{"formula": "Zr2N", "sg": "P-3m1, #164", "xc": "HSE12s", "cell volume per atom [Å3/atom]": 16.2}
{"formula": "InAlPSb", "sg": "Pmm2, #25", "xc": "PET-OMAD-S (machine-learned potential)", "cell volume per atom [Å3/atom]": 26.8}
{"formula": "Na2Pd3O4", "sg": "Immm, #71", "case": "-1% axial strain in the [001] direction", "xc": "optPBE-vdW", "cell volume per atom [Å3/atom]": 12.6}
{"formula": "alpha-FeSi2", "case": "-1% axial strain in the [001] direction", "xc": "DFT (r2SCAN)", "cell volume per atom [Å3/atom]": 12.2, "experimental value": "unstrained FeSi2 (P4/mmm): volume 12.47 Å³/atom (diffraction)"}
{"formula": "CaB2GeO6", "sg": "R-3, #148", "xc": "B3LYP", "cell volume per atom [Å3/atom]": 10.2}
{"formula": "Ge2BiSbSe5", "sg": "Cm, #8", "xc": "DFT (r2SCAN)", "cell volume per atom [Å3/atom]": 27.6}
{"formula": "CBrN", "sg": "Pmmn, #59", "case": "at 6 GPa", "xc": "HSE06+D3", "cell volume per atom [Å3/atom]": 16.9}
{"formula": "Na2PbSnCl6", "sg": "R3", "xc": "DFT (PBEsol)", "cell volume per atom [Å3/atom]": 28.0}